At the vdW-DF-cx level, KNCO (R3m) shows a calculated smallest direct gap of 4.884 eV.

According to PET-MAD-S 1.6 (machine-learned potential), Hg2NI (P63/mmc) has a Voigt–Reuss–Hill shear modulus of 11.88 GPa, an E_VRH of 33.19 GPa, a C11 of 73.14 GPa, a C12 of 48.22 GPa, a C13 of 37.89 GPa and a C33 of 90.76 GPa.

At the HSE06+D3 level, Br1 H2 I3 Y2 (P3m1) (P3m1 configuration, 20% heteroatomic pairs) shows a cell parameter a of 3.937 angstrom, a cell parameter along the c axis of 15.46 angstrom, a density of 5.124 g/cm3 and an average nearest-neighbor distance of 2.664 angstrom.

According to PET-OMAD-S (machine-learned potential), Pb3ZrTiSnO9 (Cm) (-0.5% biaxial strain in the (010) plane) has a cell volume per atom of 13.5 Å^3/atom.

At the GW (G₀W₀@r2SCAN) level, Cl3 In1 K1 (R3) shows a calculated E_g of 4.66 eV.

At the rev-vdW-DF2 level, Br1 Sb1 Te1 (P3m1) (fixed SbSeBr cell) shows a median photon energy hν for optical transitions of 2.799 eV.

According to PBEsol, As1 Cr1 S2 (C2/m) (remark: doubtful: it relaxed to a cell whose proportions differ from the given one's by over 8%) has a total magnetic moment per atom of 0.00 Bohr magnetons per atom.

According to PBEsol, Na1 O4 S1 (P-1) has a cell volume per atom of 13.0 Å^3/atom. Experiment gives it a volume of 12.66 Å³/atom (150 K, diffraction).

According to PBEsol, beta-USi2 has a cell volume per atom of 17.3 Å^3/atom. In experiments on it, the volume is 20.08 Å³/atom (diffraction).

At the r2SCAN level, Cr1 N3 Nb1 Ti1 (I4mm) (remark: not the ground state; doubtful) shows a cell volume per atom of 9.8 Å^3/atom.

At the HSE06+D3 level, C1 Te2 (Cmce) shows a density of 3.955 g/cm3, an average nearest-neighbor distance of 1.899 angstrom, a cell parameter a of 7.365 angstrom, a unit-cell edge length b of 6.453 angstrom, a cell parameter along the c axis of 9.443 angstrom and a d_avg (Te site to first-shell neighbours) of 1.899 angstrom.

According to HSE12, Ca2 Co1 Ni3 (C2/m) has a total magnetic moment per atom of 0.15 Bohr magnetons per atom.

At the MACE-MPA-0 (machine-learned potential) level, ordered Sn1.5Ge3.5C3 (R3m) shows a Voigt–Reuss–Hill shear modulus of 18.77 GPa, an E_VRH of 52.75 GPa, a C11 of 161.4 GPa, a C12 of 70.06 GPa, a C13 of 63.72 GPa and a C33 of 124.9 GPa.

According to WC, La3 N2 Pb1 (I4/mmm) has a density of states within about 0.2 eV of the Fermi energy of 0.608 states/eV per atom.

According to r2SCAN, Sn2Te2Se (Cmc21) (-1.5% uniaxial strain along [100]) has a density of states within about 0.2 eV of the Fermi energy of 0.457 states/eV per atom.

According to HSE06, As1 Ga1 (Cmcm) (fixed InAs cell) has a calculated E_g of 0.00 eV. Experiment gives unstrained As1 Ga1 (cubic, F-43m) a band gap of 1.42 eV (direct).

According to r2SCAN+D3(BJ), AlGa3Te3Se (Cm) (+0.5% biaxial strain in the (001) plane) has an E_strain of 0.416 meV per atom and an average in-plane normal stress (+ tensile, − compressive) of 0.517 GPa.

According to r2SCAN+D3(BJ), ordered NbSe0.75S1.25 (P3m1) has a cell volume per atom of 20.3 Å^3/atom.

At the r2SCAN level, hematite (Fe2O3) (under 2.5 GPa pressure) (remark: doubtful: the run may have ended in a false, metastable or unconverged electronic or spin state) shows a ΔV/V_0 of -16.29 %.

At the PBEsol+DMFT level, Al4 Co1 Pt1 Rh2 (R-3m) (-2% equibiaxial strain in (0001)) shows a largest long-lived d-shell local moment in the paramagnetic state of 0.523 Bohr magnetons, a max. d-shell μ_inst of 1.381 Bohr magnetons and a quasiparticle mass enhancement of 1.529.

According to PBEsol, a sheet of ordered BiSbS0.5Te2.5 has a valence band maximum below the vacuum level of 5.06 eV.

At the PET-MAD-S 1.6+D3(BJ) (machine-learned potential) level, ordered Cs0.5K0.5TiO6I (C2) (+1.6% equibiaxial strain in (001)) shows an E_strain of 1.834 meV per atom and an average in-plane normal stress (+ tensile, − compressive) of 1.127 GPa.

At the OFR2 level, PdSi (P63/mmc) (at 3 GPa) shows a cell volume per atom of 15.2 Å^3/atom. In the lab, PdSi (Pnma) at ambient pressure shows a volume of 14.51 Å³/atom (diffraction).

At the r2SCAN level, Co2 Si2 Ta1 (I4/mmm) shows a cell volume per atom of 12.5 Å^3/atom.